Calculated properties

Q: What does HSEsol give for CsInSn2Te6 [#1]?
A: The calculated minimum direct energy gap is 1.83 eV, the mass density is 5.35 g/cm³ and the formation energy ΔEcp relative to the most competing phases is 1 meV atom⁻¹.

Task: estimate the r2SCAN result for NaBaAsO4 [P3m1].
Answer: calculated energy band gap 4.52 eV

Q: What does r2SCAN give for Li5Cr3O8 [C2]?
A: The volume per atom is 8.3 Å^3/atom.

Task: estimate the r2SCAN result for As2Rb2Sn [#72].
Answer: net spin moment 0.00 μB/atom

Q: What does PBE give for LaLiPtSn [#216]?
A: The formation energy from the elements is -0.83 eV/atom.

Q: What does r²SCAN+rVV10 give for Cl6SiTl2 [#225]?
A: The mass density is 4.89 g/cm³, the formation energy ΔEcp relative to the most competing phases is 33 meV atom⁻¹ and the cohesive energy (E_coh) is 3.27 eV/atom.

Task: estimate the r2SCAN result for CuNiO5P [#12].
Answer: maximum magnetic moment on an individual atom 1.12 Bohr magnetons, μ_0M_s 0.00 T and energetic preference for ferromagnetism over the lowest-lying alternative ordering -32 meV per magnetic atom

Q: What does r2SCAN give for PdTi [#63]?
A: The mass density is 8.12 g/cm³, the formation energy ΔEcp relative to the most competing phases is 30 meV atom⁻¹, the cohesive energy (E_coh) is 4.92 eV/atom and the DOS at the Fermi level is 0.95 per eV per atom.

Q: What does r2SCAN give for TlInTeSe [Cm]?
A: The ion-clamped dielectric constant (r²SCAN) is 9.04.

Task: estimate the r²SCAN+U result for Ba2MnTaO6 [I4/mmm].
Answer: net spin moment 0.00 μB/atom

Q: What does r2SCAN give for O6SbSrTa [#149]?
A: The calculated minimum direct energy gap is 3.74 eV.

Q: What does r²SCAN+U give for CuCoP2O7 [P1]?
A: The maximum magnetic moment on an individual atom is 2.57 Bohr magnetons, the μ_0M_s is 0.00 T and the energetic preference for ferromagnetism over the lowest-lying alternative ordering is -11 meV per magnetic atom.

Task: estimate the r2SCAN result for monoclinic Ba2BiO6Sb.
Answer: mass density 7.41 g/cm³, formation energy ΔEcp relative to the most competing phases -42 meV atom⁻¹ and cohesive energy (E_coh) 4.83 eV/atom

Q: What does r2SCAN give for GeI2 [P41212]?
A: The formation energy from the elements is -0.25 eV/atom.
In the lab, GeI2 (P-3m1) shows a formation enthalpy of -0.30403 eV/atom (298 K).

Q: What does PBE give for F4LuRb [#123]?
A: The net spin moment is 0.00 μB/atom.

Q: What does r2SCAN give for Gd3ZnGa2Al3 [P-62m]?
A: The net spin moment is 0.00 μB/atom.

Task: estimate the r²SCAN+D3 result for ClHMgO [#11].
Answer: mass density 2.31 g/cm³

Task: estimate the r2SCAN result for Be2Ni2TaZr [#189].
Answer: volume per atom 13.2 Å^3/atom

Task: estimate the r²SCAN+rVV10 result for Br6Mg2Zr [#156].
Answer: net spin moment 0.00 μB/atom

Task: estimate the r²SCAN+U result for Ca7Fe2O10 [#139].
Answer: mass density 3.57 g/cm³ and formation energy ΔEcp relative to the most competing phases 103 meV atom⁻¹

Q: What does optB86b-vdW give for I2InTl [#38]?
A: The energy required to liberate iodine as a solid is 0.97 eV per I atom.

Q: What does r2SCAN give for In3Rh [#136]?
A: The volume per atom is 22.2 Å^3/atom.

Task: estimate the HSE06 result for AsF3Li6 [#129].
Answer: calculated energy band gap 1.14 eV

Q: What does r²SCAN+U give for AsCsNiO4 [#148]?
A: The calculated minimum direct energy gap is 3.76 eV.

Q: What does r2SCAN give for Pt4Sb3Sn6Te3 [#146]?
A: The volume per atom is 26.7 Å^3/atom.

Q: What does PBE give for Na3S4Sb [#161]?
A: The calculated minimum direct energy gap is 1.88 eV.

Task: estimate the PBE result for CeHgRh2 [#225].
Answer: volume per atom 18.9 Å^3/atom

Task: estimate the r2SCAN result for MnBi [P4/nmm].
Answer: mass density 7.39 g/cm³, formation energy ΔEcp relative to the most competing phases 246 meV atom⁻¹, cohesive energy (E_coh) 2.55 eV/atom and DOS at the Fermi level 0.33 per eV per atom
As measured, MnBi (NiAs type, P63/mmc) has a density of 9040 kg/m³.

Q: What does r2SCAN give for AsCoKO4 [#148]?
A: The net spin moment is 0.00 μB/atom.
In experiments on AsCoKO4 (R-3), the saturation moment per atom is 0.3143 μB (powder, in a saturating field, 2 K, SQUID magnetisation).

Q: What does HSEsol give for Br6RbTa [#216]?
A: The volume per atom is 36.5 Å^3/atom.

Task: estimate the r2SCAN result for Li5Mn2BiN2 [Cmcm].
Answer: formation energy from the elements -0.39 eV/atom

Q: What does r²SCAN+rVV10 give for S6Si2Sn [#43]?
A: The net spin moment is 0.00 μB/atom.